Calculated properties

r²SCAN run on GaAl2P3 [Cm] (remark: doubtful: it includes the strain energy of another functional's geometry) finished: formation energy = -0.7 eV per atom
PET-OMat-S (machine-learned potential) run on Sr2WMoO6 [Fm-3m] finished: bulk modulus B = 147 GPa
rev-vdW-DF2 run on MoSeTe [#186], +0.5% biaxial strain in the (0001) plane finished: average volume per atom = 23 Å³/atom
WC run on Ta₂Si [#140] finished: calculated bandgap = 0.0 eV [experimental value: band gap = 0 eV (metallic, no gap)]
GGA-PBE run on NbTaC [#164], -1.5% biaxial strain in the (11-20) plane finished: lowest zone-center optical phonon frequency (negative if imaginary) = 72.88 cm⁻¹
SevenNet-l3i5+D3(BJ) (machine-learned potential) run on WMoS2Se2 [Pm] finished: average volume per atom = 18 Å³/atom
r²SCAN run on ZrN [P63/mmc], -1.5% biaxial strain in the (0001) plane finished: N(E) within ~0.2 eV of EF = 0.267 states/eV per atom
HSE06@PBE run on In₅P₄Sb [#82] finished: calculated bandgap = 1.0 eV
GGA-PBE run on SnZrSe₄ [#74], +1% biaxial strain in the (100) plane finished: N(E) within ~0.4 eV of EF = 0.291 states/eV per atom, elastic strain energy = 0.946 meV per atom, mean in-plane stress σ∥ (positive = tensile) = 0.549 GPa
MACE-MPA-0 (machine-learned potential) run on Cu₃MgO₄ [#156] finished: lowest zone-center optical phonon frequency (negative if imaginary) = 49.75 cm⁻¹
WC run on ScLaO₃ [#10] finished: calculated min. direct gap = 3.050 eV [experimental value: ScLaO3 (Pnma): band gap = 6.0 eV (onset of optical conductivity)]
GGA-PBE run on MoZrN₂ [#187] finished: N(E) within ~0.2 eV of EF = 0.427 states/eV per atom